Formula  Symmetry  System  Theory  Remark  Result  lab value
Co8Si3Ge  #6  -2% axial strain in the [010] direction  MACE-MPA-0 (machine-learned potential)  -  volume 10.8 Å³ per atom  -
As2Se3  C2/m  +2% uniaxial strain along [001]  LDA  doubtful: the k-points may have missed a band edge, or a crossing of bands  hole mass (harmonic mean over directions) 0.226 m_e  -
TiO2  #154  -  PBEsol  without LO-TO splitting  top optical phonon 975 cm⁻¹  TiO2 (rutile, P42/mnm): highest zone-centre phonon 826 cm⁻¹ (Raman)
MnNi2Sb  #194  -  WC  -  computed band gap 0.00 eV  -